First-principles data

| Formula | Space group | System | Method | Remark | Result | expt. |
|---|---|---|---|---|---|---|
| Sr3Au8 | Immm | - | MS2 | - | density 11.97 g/cm^3; total DOS at the Fermi energy 0.33 per eV per atom | - |
| cubic In$_{5}$O$_{12}$Y$_{3}$ (2 1 1) surface | Ia$\bar{3}$d | - | r²SCAN | may be polar | surface formation energy 1.4 J/m2 | - |
| cubic Mn$_{7}$O$_{12}$Sm (2 1 1) surface | Im$\bar{3}$ | - | r²SCAN | - | surface formation energy 1.3 J/m2 | - |
| rhombohedral Al$_{3}$Ca$_{2}$Si (10$\bar{1}$7) surface | R$\bar{3}$m | - | r²SCAN | - | surface formation energy 0.9 J/m2 | - |
| Ga2Si2O7 | P-1 | - | r²SCAN | - | cell volume per atom 11 Å³/atom | - |
| rhombohedral In$_{3}$Na$_{3}$O$_{8}$Pd (01$\bar{1}$2) surface | R$\bar{3}$m | - | r²SCAN | - | surface formation energy 0.9 J/m2 | - |
| Ti9O2N4 | P-3c1 | (10-12) surface | r²SCAN | - | surface formation energy 2.2 J/m2 | - |
| pyrophyllite dehydroxylate (Al$_{2}$O$_{11}$Si$_{4}$) | - | - | r²SCAN+rVV10 | - | cell volume per atom 13 Å³/atom | volume = 13.02 Å³/atom (diffraction) |
| Co3Ga2Ge | Cmmm | - | PBEsol+DMFT at 600 K with a fixed double counting, paramagnetic | - | energy gap from paramagnetic DMFT 0.0 eV; m*/m$_{DFT}$ from DMFT 1.64; coefficient of the T-linear electronic heat capacity per formula unit in DMFT 34.0 mJ/(mol K²); largest DMFT instantaneous local moment m$_{inst}$ along the spin quantisation axis 1.38 μB; largest long-lived local moment of the paramagnet along a single axis from dynamical mean-field theory 0.32 μB | - |
| ilmenite zinc metastannate (0001) surface | - | - | r²SCAN | - | surface formation energy 0.6 J/m2 | - |
| cubic magnesium orthogermanate | Fd$\bar{3}$m | - | r²SCAN | - | ΔE$_{f}$ -2.6 eV per atom | - |
| hexagonal Ag$_{2}$Ta | P6/mmm | - | r²SCAN | - | ΔE$_{f}$ 0.4 eV per atom | - |